Calculated properties

mBEEF predicts that Cd₆S₂Se₃Te [P3m1] (remark: doubtful: it includes the strain energy of another functional's geometry) has a ΔEf of -0.67 eV atom⁻¹.

r²SCAN gives CaScPt₂Ga₂ intermetallic [P3̄m1] (at the lattice parameters of SrScPt₂Ga₂) a bulk resistivity at room temperature of 26.6 micro-ohm cm.

PET-MAD-S 1.6 (machine-learned potential) predicts that ordered CsLiCdSe₁.₅S₀.₅ [C2] has a Voigt–Reuss–Hill shear modulus of 14.79 GPa, a VRH-averaged elastic modulus E of 36.78 GPa, a Poisson's ratio (Voigt–Reuss–Hill average) of 0.244, a polycrystalline longitudinal sound velocity of 3.089 km/s, a transverse elastic wave velocity in the polycrystal of 1.798 km/s and a θD from elastic constants of 195.4 K.

MS-B86bl gives the potassium sulfide KS₈ [I4̄m2] a N(E) within ~0.2 eV of EF of 0.691 states/eV per atom.

r²SCAN gives Be2Zn3SSe4 [R3m] (at 6 GPa) a wavenumber of the lowest-lying optical phonon at the Brillouin zone centre (negative if imaginary) of 39.85 1/cm, a one-third of the trace of the high-frequency dielectric tensor of 5.893, a n∞ (orientational average) of 2.428 and a refractive index difference ne − no of 0.023.

GGA-PBEsol predicts that the barium scandium telluride BaScTe₃ [C2/m] (remark: doubtful) has a one-third of the trace of the high-frequency dielectric tensor of 10.78 and a n∞ (orientational average) of 3.283.

DD-r2SCANH gives cubic MnZrF₆ [Fm3̄m] a largest local magnetic moment (spin contribution) of 4.546 Bohr magnetons.

AM05 gives Mn₉CoPt₂ intermetallic [P3̄m1] (remark: not the ground state) a N(E) within ~0.4 eV of EF of 1.267 states/eV per atom, a spin polarisation of the electronic states near the Fermi level of 7.17 % and a largest local magnetic moment (spin contribution) of 1.033 Bohr magnetons.

AM05 gives the niobium phosphide NbP₂ [C2/m] a cell volume per atom of 15.5 Å^3/atom.

PET-MAD-S 1.6+D3(BJ) (machine-learned potential) gives the scandium aluminum nitride ScAl₂N₃ [P3m1] (at 16 GPa) a cell volume per atom of 10.8 Å^3/atom.

MACE-MPA-0 (machine-learned potential) predicts that AlPOS₃ [P1] has a wavenumber of the lowest-lying optical phonon at the Brillouin zone centre (negative if imaginary) of 77.53 1/cm.

GGA-PBEsol predicts that the sodium gallium iodide Na₄GaI₅ [I4/m] has an electron band mass of 0.35 m_e.

HSE12s gives Si₅C [Imm2] (at 4.5 GPa) a cell volume per atom of 15.6 Å^3/atom.

r²SCAN predicts that TiPdPb intermetallic [F4̄3m] has a hole effective mass (harmonic mean over directions) of 0.794 m_e, a Voigt–Reuss–Hill shear modulus of 40.83 GPa, a VRH-averaged elastic modulus E of 109.9 GPa, a C11 of 161.7 GPa and a C12 of 97.72 GPa.

r²SCAN predicts that NbSe [P-6m2] has a cell length a of 3.442 Å, a unit cell dimension c of 3.478 Å, a ρ of 7.997 g/cm3, a mean nearest-neighbor separation of 2.641 Å and an average bond length from Se to its 6 closest atoms of 2.641 Å.

PET-OMat-S (machine-learned potential) gives AgNi₂Ga intermetallic [P4/mmm] a bulk modulus K of 143 GPa.

GGA-PBEsol gives Pd2P [Fm-3m] a C44 of 44.35 GPa, a Drude ħω_p (rms average over x, y and z) of 6.607 eV, a ρ × λ (directional average) of 7.136 10⁻¹⁶ Ω m², a Poisson's ratio (Voigt–Reuss–Hill average) of 0.395, a polycrystalline longitudinal sound velocity of 5.138 km/s and a transverse elastic wave velocity in the polycrystal of 2.138 km/s.

rVV10 predicts that ZrSnSe₃Te [P3m1] has a bulk modulus K of 31 GPa.

PET-OMAD-S (machine-learned potential) predicts that the yttrium zirconium nitride Y₃Zr₂N₄ [P3̄m1] (remark: without LO-TO splitting) has an ω_max(Γ) of 532 1/cm.

GGA-PBEsol predicts that Ca2Li3 [P-3m1] has a ΔEf of 0.11 eV atom⁻¹.

GGA-PBEsol gives Mg3CdTeS3 [R3m] (+1% uniaxial strain along [11-20]) (remark: without LO-TO splitting) an ω_max(Γ) of 318 1/cm.

DD-RSH-CAM predicts that FrICl₂ [R3̄m] has a computed electronic band gap of 4.81 eV.

GGA-PBEsol predicts that the tin germanide SnGe₅ [P4̄m2] (remark: without LO-TO splitting) has an ω_max(Γ) of 270 1/cm.

Experimentally, unstrained GaS (P63/mmc) has a thermal conductivity of 10 W/(m K) (single crystal, in the basal plane, 295 K, steady-state heat flow). PET-MAD-S 1.6+D3(BJ) (machine-learned potential) predicts that beta-GaS [P63/mmc] (+0.75% uniaxial strain along [0001]) has a mean κ_lat (T = 300 K) of 25.28 W m⁻¹ K⁻¹, a κph(300 K) perpendicular to the c axis of 37.06 W m⁻¹ K⁻¹, a c-axis lattice thermal conductivity at 300 K of 1.734 W m⁻¹ K⁻¹ and an orientation-averaged phonon thermal conductivity at 300 K for isotopically pure material of 27.25 W m⁻¹ K⁻¹.